MnHgC4N4Se4 [P1], S_{Se} defect, 1 out of 8
functional: r²SCAN+rVV10
M_tot per cell: 10 μB
maximum local spin moment: 4.112 μB

WAu9Sn2 [R3], dopants on mutually distant sites
functional: vdW-DF-cx
D(E) averaged from about 0.4 eV below to about 0.4 eV above EF: 0.489 states/eV per atom

NaAlF4 (sodium tetrafluoroaluminate) [Cmcm], (110) face, 7.1-Å-thick slab
functional: DFT-HSE06
E_vac − E_CBM: 1.33 eV

Nd2O2S (neodymium oxysulfide) [P-3m1]
functional: DFT-PBEsol
a-axis lattice constant: 3.888 angstrom
c lattice constant: 6.695 angstrom
calculated density: 6.679 g cm⁻³
mean distance to the closest neighbouring atom: 2.444 angstrom
shortest nearest-neighbor distance: 2.324 angstrom
expt.: a = 3.946, c = 6.79 Å (diffraction), density = 6.22 g/cm³

Cd2HgTe3 [Pmn21], (100) surface, 6.9 Å film
functional: optB88-vdW
E_vac − E_CBM: 3.94 eV

Hf2TaSe3Te3 [P3m1]
functional: rVV10
D(E) averaged from about 0.4 eV below to about 0.4 eV above EF: 0.385 states/eV per atom

Fe3Al [Fm-3m]
functional: DFT-HSE06
D(E) averaged from about 0.4 eV below to about 0.4 eV above EF: 0.482 states/eV per atom
near-EF spin polarization: -52.86 %
maximum local spin moment: 3.150 μB
expt.: ordered moment = 2.14 μB (D03, for Fe, the other Fe site, not Fe1)

Sc6GeAs2Te3 [P-1], V_{Te}⁰ defect (site 1 of 2), 36 atoms per supercell
functional: HISS
D(E) averaged from about 0.4 eV below to about 0.4 eV above EF: 0.325 states/eV per atom